First-principles data

[HSE06@PBE] Ba2CdB6O12 in R-3, no. 148, same cell size and shape as Ba2MgB6O12: computed band gap = 6.25 eV [expt.: unstrained Ba2CdB6O12 (R-3): band gap = 4.59 eV (powder, UV-vis-NIR diffuse reflectance)]
[vdW-DF-cx] 2H-Au: density of states within about 0.2 eV of the Fermi level = 0.294 states/eV per atom, mean Fermi velocity = 13.20 10⁵ m/s
[r²SCAN] cubic CdF2, at 4 GPa: electron effective mass = 0.40 m_e [expt.: CdF2 (Fm-3m) at ambient pressure: electron mass = 0.4 m_e]
[PBE] 6H-SiC in P63mc, no. 186, P63mc starting geometry (remark: without LO-TO splitting): highest zone-center phonon = 919 cm-1 [expt.: SiC (3C (zinc blende), F-43m): highest zone-centre phonon = 797.5 cm⁻¹ (292 K, FTIR reflectance)]
[PBE] TiNbN2 in P4/mmm, no. 123 (remark: doubtful: it includes the strain energy of another functional's geometry): energy relative to the C2/m structure = 9.20 meV/atom
[PET-OMat-S (machine-learned potential)] Al2AgCu in P-6m2 (remark: without LO-TO splitting): highest zone-center phonon = 295 cm-1
[PET-OMAD-S (machine-learned potential)] AgBi2 in P6/mmm: volume = 27.1 Å³/atom
[PBE] scheelite SrWO4, at 6 GPa: lowest optical phonon at the zone centre (negative if imaginary) = 71.23 cm⁻¹